Compound & Space group & Case & Method & Remark & Theoretical band gap [eV] & expt. \\
\hline
orthorhombic Mn$_{2}$Co$_{3}$Tl & Cmmm & - & HISS & doubtful: it relaxed to a cell whose proportions differ from the given one's by over 8% & 0.0 & - \\
monoclinic C$_{2}$HgN$_{2}$Te$_{2}$ & P2$_{1}$/c & - & evGW@r2SCAN & - & 3.9 & - \\
trigonal RbPbSbCl$_{6}$ & P312 & - & PBEsol+D3 & doubtful: it relaxed to a cell whose proportions differ from the given one's by over 8% & 2.9 & - \\
NbTa2Mo3 & Amm2 & - & BEEF-vdW & - & 0.0 & - \\
Zr4RhCu & Cmmm & on the lattice of Ti4RhCu & r²SCAN & - & 0.0 & - \\
orthorhombic GaBNP & Pmc2$_{1}$ & - & HSE06 & - & 1.3 & - \\
Al₂GaInN₄ & I4̄2m & (001) biaxial strain, ε = -2.4% & evGW0@r2SCAN & - & 3.5 & - \\
monoclinic Mg$_{3}$ZnGe$_{2}$O$_{8}$ & Cm & - & PBEsol & - & 2.5 & - \\
hexagonal TaAu$_{5}$ & P$\bar{6}$2m & - & r²SCAN & - & 0.0 & - \\
ZnTe & - & +2.4% uniaxial strain along [001] & LDA & - & 1.3 & unstrained ZnTe (F-43m): band gap = 2.3 eV (300 K) \\
monoclinic Y$_{2}$Si$_{2}$S$_{7}$ & C2/m & - & HSE06 & - & 2.5 & - \\
PdCoO$_{2}$ delafossite & - & at 10 GPa & PBEsol+DMFT & - & 0.0 & PdCoO2 (R-3m) at ambient pressure: band gap = 0 eV (a metal, no gap) \\